First-principles data

MACE-MPA-0+D3(BJ) (machine-learned potential) run on tetragonal CuHg2BSe4 (space group I-4) finished: compression modulus = 65 GPa
PET-MAD-S 1.6 (machine-learned potential) run on hexagonal Al2AsP (space group P-6m2), superlattice with a 1 + 1 repeat finished: heat of formation = -0.36 eV/atom
PET-OMat-S (machine-learned potential) run on tetragonal PrFeGe3 (space group I4mm) finished: heat of formation = -0.49 eV/atom
DFT (PBEsol) run on monoclinic Li2TiCrSe4 (space group P2/m) finished: cell volume per atom = 18.1 Å^3/atom
DFT (PBEsol) run on tetragonal VCrPt2 (space group P4/mmm), superlattice with a 2 + 2 repeat finished: calculated density = 15.15 g/cm^3, avg. NN distance rNN = 2.650 Å, unit-cell parameter a = 2.650 Å, cell length c = 15.40 Å, mean V–neighbor distance (12 nearest neighbors) = 2.690 Å, mean Cr–neighbor distance (12 nearest neighbors) = 2.659 Å
DFT (PBEsol) run on triclinic PTeS2 (space group P1) finished: electron effective mass = 0.44 m_e
SOGGA run on HfTe2 (space group P63mc) finished: D(E) averaged from about 0.4 eV below to about 0.4 eV above EF = 0.327 states/eV per atom
TM run on trigonal Rh6FeIr (space group P-3m1), superlattice with a 2 + 2 repeat finished: net spin moment = 0.55 μ_B/atom
PET-OMAD-S (machine-learned potential) run on tetragonal MoWB (space group P4/nbm), superlattice with a 2 + 2 repeat finished: compression modulus = 295 GPa
PBEsol+DMFT run on trigonal HfNbSe2Te2 (space group P3m1) finished: computed VBM–CBM gap = 0.00 eV
r2SCAN meta-GGA run on tetragonal Hf4ZnSn (space group P4/mmm), superlattice with a 1 + 1 repeat finished: cell volume per atom = 20.9 Å^3/atom
r2SCAN meta-GGA run on tetragonal Gd2MoO2 (space group I4/mmm) finished: computed VBM–CBM gap = 0.00 eV
OFR2 run on hexagonal TaNbS4 (space group P-6m2), superlattice with a 1 + 1 repeat finished: D(E) averaged from about 0.4 eV below to about 0.4 eV above EF = 0.674 states/eV per atom
MACE-MPA-0 (machine-learned potential) run on monoclinic Cr2Ir2CoNi (space group Pm), superlattice with a 1 + 1 repeat finished: VRH shear modulus G = 125.5 GPa, Hill-averaged Young's modulus = 321.7 GPa, ω_max(Γ) of the simulation cell = 218.2 cm^-1, Hill-averaged Poisson ratio = 0.281, longitudinal wave speed cL in a polycrystal = 5.477 km s⁻¹, S-wave velocity of the polycrystalline material = 3.021 km s⁻¹
r2SCAN meta-GGA run on orthorhombic AuCuCoSn (space group Pmmm) finished: cell volume per atom = 14.8 Å^3/atom
DFT-LDA run on monoclinic ZrSeS (space group P2/m) (remark: doubtful: it includes the strain energy of another functional's geometry) finished: heat of formation = -1.50 eV/atom
vdW-DF-cx run on BaSr2TeSe2 (space group Cc) finished: directional harmonic mean hole mass ⟨1/mh*⟩⁻¹ = 0.410 m_e
PET-MAD-S 1.6 (machine-learned potential) run on trigonal Sr2Ag2AsBi (space group P3m1) finished: cell volume per atom = 27.5 Å^3/atom
DFT-LDA run on 1T-germanium(IV) sulfide finished: cell volume per atom = 18.6 Å^3/atom [expt.: GeS2 (I-42d): volume = 22.88 Å³/atom (diffraction)]
DFT (PBEsol) run on monoclinic U2SbAsSe2 (space group P2_1/m), superlattice with a 2 + 2 repeat finished: calculated density = 10.36 g/cm^3, avg. NN distance rNN = 2.846 Å, unit-cell parameter a = 8.020 Å, b = 3.992 Å, cell length c = 8.320 Å, ∠(a, c) of the conventional cell = 90.43 deg
r2SCAN-L run on full-Heusler FeCo2Si finished: D(E) averaged from about 0.4 eV below to about 0.4 eV above EF = 0.857 states/eV per atom, spin polarisation in the vicinity of the Fermi level = -61.87 %, highest spin magnetic moment among all atomic sites = 2.858 μ_B [expt.: ordered moment = 2.6 μB (L2_1 full Heusler, for Fe, 300 K, XMCD at L2)]
r2SCAN meta-GGA run on A15 Mo3Ir finished: unit-cell parameter a = 4.968 Å, calculated density = 13.01 g/cm^3, avg. NN distance rNN = 2.557 Å, mean Ir–neighbor distance (12 nearest neighbors) = 2.777 Å [expt.: a = 4.973 Å (Cr3Si type (A15))]
r2SCAN meta-GGA run on trigonal Ca2MgBeSb2H2 (space group P3m1), superlattice with a 2 + 2 repeat finished: cell volume per atom = 20.0 Å^3/atom
DFT (PBEsol) run on cubic Nb6CoRh (space group Pm-3), superlattice with a 1 + 1 repeat finished: computed VBM–CBM gap = 0.00 eV
HISS run on delafossite AgScO2 (space group R-3m) finished: computed VBM–CBM gap = 4.31 eV [expt.: optical gap = 3.8 eV (powder, diffuse reflectance)]
DFT (PBEsol) run on tetragonal Fe2CoNi4W (space group P4/mmm), superlattice with a 1 + 1 repeat finished: D(E) averaged from about 0.4 eV below to about 0.4 eV above EF = 0.941 states/eV per atom, spin polarisation in the vicinity of the Fermi level = -47.97 %, highest spin magnetic moment among all atomic sites = 2.599 μ_B
SG4 run on chalcopyrite MgGeSb2 finished: cell volume per atom = 30.9 Å^3/atom
r2SCAN meta-GGA run on Pd3Cd (space group P63/mmc) finished: heat of formation = -0.29 eV/atom
DFT-LDA run on Cu3FeS4 (space group P-43m) finished: cell volume per atom = 17.3 Å^3/atom
r2SCAN+SOC run on monoclinic Ag2Zn2InGa (space group Pm) finished: D(E) averaged from about 0.4 eV below to about 0.4 eV above EF = 0.286 states/eV per atom
r2SCAN meta-GGA run on orthorhombic Pt2Ag5Au5 (space group Pmmm), superlattice with a 1 + 1 repeat finished: mean Au–neighbor distance (12 nearest neighbors) = 2.891 Å
SevenNet-0 (machine-learned potential) run on Nb2Ta2AlGa (space group P-6m2), 1 + 1 superlattice finished: heat of formation = -0.23 eV/atom